First-principles data

r2SCAN run on monoclinic V2TiO6 (P2_1/m) finished: volume per atom = 9.8 Å^3/atom
r2SCAN+rVV10 run on monoclinic BiSeO2 (Cm) finished: volume per atom = 17.1 Å^3/atom
r2SCAN+rVV10 run on monoclinic RuIrO6Te (P2_1) finished: volume per atom = 12.1 Å^3/atom
r2SCAN run on hexagonal Nb3CaLiO6 (P-6c2) finished: volume per atom = 11.5 Å^3/atom
r2SCAN run on trigonal Mn4Ca3NaTe8 (P-3m1) finished: volume per atom = 28.2 Å^3/atom
r2SCAN+U run on monoclinic VInO3 (C2) finished: volume per atom = 11.8 Å^3/atom
r2SCAN run on monoclinic BeMgPN3 (Cc) finished: volume per atom = 9.2 Å^3/atom
r2SCAN+U run on Bi2FeO5 (P21) finished: volume per atom = 14.4 Å^3/atom
r2SCAN+rVV10 run on OsSb2O7 (P-1) finished: volume per atom = 12.0 Å^3/atom
r2SCAN run on triclinic Zn3Ag2O4 (P1) finished: volume per atom = 13.4 Å^3/atom
r2SCAN+rVV10 run on HgZn2In4Se9 (C2) finished: volume per atom = 26.9 Å^3/atom
r2SCAN+rVV10 run on Rh2OS2 (P21/m) finished: volume per atom = 15.1 Å^3/atom
r2SCAN run on orthorhombic MnSi (manganese monosilicide) (Cmcm) finished: volume per atom = 12.4 Å^3/atom; vs experiment: MnSi (P213): volume = 11.82 Å³/atom (diffraction)
r2SCAN+rVV10 run on ZnSi2Bi2 (P1) finished: volume per atom = 25.3 Å^3/atom
r2SCAN run on In3N (R-3c) finished: volume per atom = 19.5 Å^3/atom
r2SCAN run on ScCoO3 perovskite finished: volume per atom = 9.2 Å^3/atom
r2SCAN run on trigonal TiMnN2 (P3m1) finished: volume per atom = 10.6 Å^3/atom
r2SCAN run on orthorhombic V2Ba2Se5 (Pnma) finished: volume per atom = 28.8 Å^3/atom
r2SCAN run on Pt3Ge2 (Cmcm) finished: volume per atom = 16.2 Å^3/atom; vs experiment: Pt3Ge2 (Pnma): volume = 15.83 Å³/atom (diffraction)
r2SCAN run on orthorhombic Sc3LaSi3 (Immm) finished: volume per atom = 21.5 Å^3/atom
r2SCAN run on monoclinic HfY2Si (Cm) finished: volume per atom = 25.0 Å^3/atom
r2SCAN+rVV10 run on BBi (F-43m) finished: volume per atom = 20.5 Å^3/atom
r2SCAN run on C15 Fe2Am finished: volume per atom = 16.5 Å^3/atom
r2SCAN run on MoCoPt2 (P63/mmc) finished: volume per atom = 15.1 Å^3/atom
r2SCAN+rVV10 run on tetragonal ScSbF6 (P4_2/mcm) finished: volume per atom = 13.0 Å^3/atom
r2SCAN run on orthorhombic Cu3Zr (Cmcm), spin-unpolarized finished: volume per atom = 14.5 Å^3/atom
r2SCAN run on monoclinic Bi2ZnAg2Cs2 (C2/m) finished: volume per atom = 41.0 Å^3/atom
r2SCAN+rVV10 run on triclinic Bi2Cu4O (P1) finished: volume per atom = 17.3 Å^3/atom
r2SCAN run on hexagonal Ru4FeSi (P-6m2) finished: volume per atom = 13.2 Å^3/atom
r2SCAN+rVV10 run on In2GeTe (P-4m2), no spin finished: volume per atom = 32.2 Å^3/atom
r2SCAN+U run on orthorhombic Fe2BiAsO6 (Cmc2_1) finished: volume per atom = 13.4 Å^3/atom
r2SCAN+U run on NiTiMoO6 (Pbcn) finished: volume per atom = 10.5 Å^3/atom